HfSe3 in P21/m, +0.75% uniaxial strain along [010] by rev-vdW-DF2 (remark: doubtful: the gap is so narrow that the bands may be crossed or inverted) -> theoretical VBM–CBM gap 0.04 eV [experiment: unstrained HfSe3 (P21/m): band gap = 1.02 eV]